gray As was studied in GGA-PBE, where its density equals 5.510 g/cm³, its mean distance to the nearest neighbour equals 2.555 Å, its lattice constant a equals 3.817 Å, its lattice constant c equals 10.74 Å and its mean distance from the As site to its 6 nearest neighbours equals 2.865 Å. Measurements on it find a density of 5.727 g/cm³ (α, 293 K) and a = 3.76, c = 10.555 Å (powder, 298 K).